Calculated properties

formula	functional	elastic stiffness coefficient c33 [GPa]	elastic stiffness coefficient c44 [GPa]	elastic stiffness coefficient c66 [GPa]	expt.
rhombohedral bismuth	revPBE+D3	50.0	24.7	31.3	C33 38.11 GPa (single crystal, ultrasonic pulse echo), C44 11.23 GPa (single crystal, 295 K), C66 19.41 GPa (290 K, ultrasonic pulse echo)